Calculated properties

Compound	Space group	System	Method	Result	measured
WC	Cmcm	on the lattice of WB	PBEsol	N(E) within ~0.2 eV of E_F 0.445 states/eV per atom; average Fermi velocity 6.224 10⁵ m/s	-
fluorite-type CoSi2	-	P = 6 GPa	RPBE	volume 13 Å³ per atom	CoSi2 (Fm-3m) at ambient pressure: volume = 12.87 Å³/atom (diffraction)